Computed values

Calculations on K₆OTe₂ (Fm3̄m) with r²SCAN yield a mean atomic volume of 33.8 Å³/atom.

Calculations on Ti₃Sb (Pm3̄n) with HSE yield a ΔH_f of -0.41 eV atom⁻¹.

With GAM, we obtain for SrAgBi (P6₃mc) (using the CaAgBi cell parameters) (remark: doubtful: it relaxed to a cell whose proportions differ from the given one's by over 8%) a minimum optical phonon frequency ω_min at the Γ point (imaginary modes negative) of 17.51 cm-1.

With r²SCAN, we obtain for LiHF (C2/m) a ΔH_f of -2.06 eV atom⁻¹.

Calculations on silver indium telluride (I4̄2m) with PET-MAD-S 1.6+D3(BJ) (machine-learned potential) yield a G_VRH of 5.42 GPa, an E_Hill of 14.93 GPa, a C11 of 37.79 GPa, a C12 of 28.92 GPa, a C13 of 11.82 GPa and a C33 of 20.71 GPa.

With HSE03, we obtain for CsScSe2 (R-3m) a theoretical smallest valence-to-conduction band gap at the same k-point of 2.729 eV.

With HSE, we obtain for LiHg₂TlS₄ (I4̄2m) a theoretical energy band gap of 1.34 eV.

Calculations on InGaPSb (Pmm2) with HSE12s yield a theoretical smallest valence-to-conduction band gap at the same k-point of 0.600 eV.

Calculations on Rb₂ZrCl₂Br₄ (C2/m) (uniaxial strain ε = +1% along [010]) with GGA-PBEsol yield a mean atomic volume of 31.7 Å³/atom.

With rVV10, we obtain for Zn4BiTeSBr (I-4m2) a mean atomic volume of 24.5 Å³/atom.

With HSE, we obtain for rock-salt barium telluride ((001) in-plane biaxial strain of +1.5%) a theoretical energy band gap of 2.38 eV.

With DFT-LDA, we obtain for half-Heusler VNiSb (at 2.5 GPa) (remark: without LO-TO splitting) an ω_max(Γ) of 247 cm-1.

With DFT-LDA, we obtain for ScZr₂Si (I4̄m2) a mean atomic volume of 18.6 Å³/atom.

Calculations on LaMn₂Si₂ (I4/mmm) with AM05+SOC yield a DOS near E_F (about ±0.2 eV) of 0.712 states/eV per atom, a largest atomic spin magnetic moment of 1.980 Bohr magnetons and a highest atom-resolved orbital moment m_L in absolute value of 0.027 Bohr magnetons. Experimentally, it has an ordered moment of 2.74 μB (for Mn, 4.2 K, neutron powder diffraction).

Calculations on CaZn₃O₄ (Pm3̄m) with GGA-PBEsol yield an aggregate shear-wave velocity V_S of 3.683 km s⁻¹ and a θ_D^el of 554.2 K.

With vdW-DF-C09, we obtain for RuIr2CuAl4 (P4mm) (remark: doubtful: it includes the strain energy of another functional's geometry) a ΔH_f of -0.68 eV atom⁻¹.

With r²SCAN, we obtain for vacancy-ordered double perovskite cesium zirconium bromide (Fm3̄m) (remark: without LO-TO splitting) an ω_max(Γ) of 223 cm-1.

With PET-OMat-S (machine-learned potential), we obtain for In2Al2NAs3 (P-4m2) a minimum optical phonon frequency ω_min at the Γ point (imaginary modes negative) of 57.39 cm-1.

With GGA-PBEsol, we obtain for BaMgTeSe (Pm) a direction-averaged optical dielectric constant of 7.179 and a static refractive index n(0) averaged over directions of 2.679.

Calculations on PoGa2Te4 (I4/m) with r²SCAN yield a mean atomic volume of 33.6 Å³/atom.

Calculations on Mg2PbSiSb4 (I-4) (+0.8% biaxial strain in the (001) plane) with GGA-PBEsol yield a mean atomic volume of 33.0 Å³/atom.

Calculations on WSiO4 (I41md) with HSE yield a ΔH_f of -2.12 eV atom⁻¹.

Calculations on YPtAl (P6̄2m) with HSEsol yield a G_VRH of 41.96 GPa, an E_Hill of 113.0 GPa, a C11 of 160.8 GPa, a C12 of 95.53 GPa, a C13 of 102.2 GPa and a C33 of 187.4 GPa.

With r²SCAN, we obtain for KZn₂BSe₃Cl₂ (R32) (remark: without LO-TO splitting) an ω_max(Γ) of 748 cm-1.

Calculations on niobium disulphide (R3̄m) with r2SCAN+D3(BJ) yield a mean atomic volume of 19.8 Å³/atom.

With GGA-PBEsol, we obtain for Cs₂NaInBr₄ (P2/m) a bulk modulus K of 16 GPa.

With DFT-LDA, we obtain for TaVAsP (Imm2) a DOS near E_F (about ±0.2 eV) of 0.205 states/eV per atom and a Fermi velocity averaged over the Fermi surface of 2.785 10⁵ m/s.

With TM, we obtain for Ti₂IrSi₅ (C222) a DOS near E_F (about ±0.2 eV) of 0.466 states/eV per atom.

Calculations on HfPt2Ag (I4/mmm) with LAK yield a DOS near E_F (about ±0.2 eV) of 0.338 states/eV per atom and a Fermi velocity averaged over the Fermi surface of 6.349 10⁵ m/s.

With DFT-LDA, we obtain for ZrCo₂P₂ (P3̄m1) (uniaxial strain ε = +2% along [112̄0]) a DOS near E_F (about ±0.2 eV) of 0.845 states/eV per atom.

With rVV10, we obtain for HfMo₄Se₉Te (P3m1) a bulk modulus K of 43 GPa.

With GGA-PBEsol, we obtain for MoNi₂Ga (P4/mmm) a bulk resistivity at room temperature of 17.5 μΩ cm.